Computed values

HSE06+D3 run on rock-salt NaCl (space group Fm-3m) (remark: of the electrons alone, at long wavelengths) finished: refractive index = 1.56, birefringence = 0.000 [measured: refractive index = 1.52 (IR window material)]
DFT (r2SCAN) run on orthorhombic RuGa₂ (space group Fddd) finished: energy of formation = -0.44 eV per atom [measured: formation enthalpy = -123 kJ/mol, or -0.425 eV per atom (give or take 0.017, by direct synthesis calorimetry)]
revTPSS run on β-NaFeO₂ finished: volume = 13.6 Å³ per atom [measured: volume = 13.60 Å³/atom (diffraction)]
DFT-PBEsol run on magnesiochromite (MgCr₂O₄) finished: volume = 10.2 Å³ per atom [measured: volume = 10.33 Å³/atom (diffraction)]
rVV10 run on brunogeierite (Fe₂GeO₄) finished: lattice constant a = 8.493 Å [measured: a = 8.414 Å (295 K, synchrotron X-ray powder diffraction)]
DFT-PBE run on cubic PtAs₂ (space group Pa-3) finished: energy of formation = -0.52 eV per atom [measured: formation enthalpy = -175.7 kJ/mol (powder, 298 K, torsion effusion decomposition pressures)]
vdW-DF3-opt2 run on rock-salt AgBr finished: TO phonon at Γ = 87.4 cm⁻¹ [measured: zone-centre TO phonon = 80 cm⁻¹ (infrared reflectivity oscillator fit)]
DFT (LDA) run on GaCl3 (space group C2/m) finished: energy of formation = -1.26 eV per atom [measured: formation enthalpy = -525 kJ/mol (298 K, thermochemical tables)]